When Rh2As (Fm-3m) is calculated with r2SCAN meta-GGA, the theoretical band gap is 0.00 eV. When LiMgPd2 (P4/mmm, #123) is calculated with r2SCAN meta-GGA, the volume is 14.3 Å³ per atom. When Sn3OS2 (Cmcm, #63) is calculated with r²SCAN+rVV10, the volume is 22.8 Å³ per atom. We ran rev-vdW-DF2 on BPSe4 (I222, #23) and found that its volume is 24.8 Å³ per atom. We ran r2SCAN meta-GGA on CaNiAsH (P3m1, #156) and found that its density is 4.88 g/cm³, its energy above competing phases is 1 meV/atom, its cohesive energy is 3.72 eV/atom and its states at Fermi level is 0.39 per eV per atom. When AlNb(CN2)4 (P2/c) is calculated with r2SCAN meta-GGA, the electronic permittivity is 4.62. When 2H-copper(I) aluminate is calculated with r2SCAN meta-GGA, the harmonic heat capacity per volume at 298 K by r2SCAN is 2.93 MJ/(m³·K). We ran r2SCAN meta-GGA on CaPtCd (Pnma, #62) and found that its net moment is 0.00 μB per atom. We ran r2SCAN meta-GGA on K3Au2(CN)2 (C2/m, #12) and found that its spin polarisation of the current, negative for the minority spin is 0.0 %, its lowest plasma frequency of any direction is 0.01 eV, its highest plasma frequency of any direction is 3.44 eV, its resistivity times mean free path is 79.5 10⁻¹⁶ Ω m², its resistivity times mean free path, along the best axis is 46.5 10⁻¹⁶ Ω m² and its Fermi velocity is 11.25 10⁵ m/s. When LuH (lutetium monohydride) (P-3m1, #164) is calculated with r2SCAN meta-GGA, the energy of formation is -0.52 eV per atom. When Lu4Nb3VO16 (P1, #1) is calculated with r²SCAN+rVV10, the volume is 11.6 Å³ per atom. When ordered Sn0.5Si0.5N (Cmce, #64) is calculated with r2SCAN meta-GGA, the density is 4.72 g/cm³, the energy above competing phases is 309 meV/atom and the cohesive energy is 4.82 eV/atom. When BeSi2CN2 (Cm, #8) is calculated with r2SCAN meta-GGA, the hole mass in the heaviest direction is 5.26 mₑ, the holes' distance to the next band at their edge is 1.54 eV, the least vertical distance from the electrons' band to the next, near its edge is 4.16 eV and the holes' least distance to the next band, among the states near their edge is 0.82 eV. We ran r²SCAN+rVV10 on KBaP (P-62m, #189) and found that its net moment is 0.00 μB per atom. When RbAlSiTe4 (I222, #23) is calculated with DD-r²SCANH with spin-orbit coupling, the theoretical band gap is 2.26 eV. When LuRhIn5 (P4/mmm, #123) is calculated with r2SCAN meta-GGA, the volume is 22.3 Å³ per atom. We ran the Bethe-Salpeter equation (on r²SCAN's bands) on ZnSe2O4 (P2_1/c, #14) (gap: G0W0) and found that its binding energy of the lowest singlet exciton by the Bethe-Salpeter equation is 0.436 eV, its separation of the lowest singlet from the first that isn't dark is 0.000 meV and its height of the lowest singlet exciton above the lowest triplet is 751.0 meV. We ran r2SCAN meta-GGA on Na4In2F (Cmmm, #65) and found that its volume is 23.2 Å³ per atom. When KGa2I2Br5 (P1, #1) is calculated with r²SCAN, static, by perturbation theory, the powder's static d is 5.23 pm/V and the static d for like polarisations in the best direction is 8.67 pm/V. When TiSn2O4 (P42/mbc) is calculated with r²SCAN+rVV10, the mean electron mass is 2.03 electron masses. When CuScS2 (P3m1, #156) is calculated with HSE06 hybrid DFT, the theoretical least direct gap is 2.67 eV. As measured, CuScS2 (P3m1) has a smallest direct gap of 2.3 eV (optical absorption). When Ag2Sr3O4Cl2 (I4/mmm) is calculated with r²SCAN, from the optical spectrum, the plasma energy of the free electrons is 3.28 eV. When orthorhombic Bi2Se3 (Pnma) (gap: G0W0, wavelength: 589, thickness: 500) is calculated with an independent-particle absorption spectrum with spin-orbit coupling (r²SCAN, with G0W0's shift), the theoretical height of the onset of absorption above the band gap with spin-orbit coupling is 0.01 eV, the refractive index at 589 nm with spin-orbit coupling is 4.82 and the birefringence at 589 nm with spin-orbit coupling is 0.277. When AlTeBr (Pca2_1, #29) is calculated with r²SCAN+rVV10, the volume is 32.5 Å³ per atom.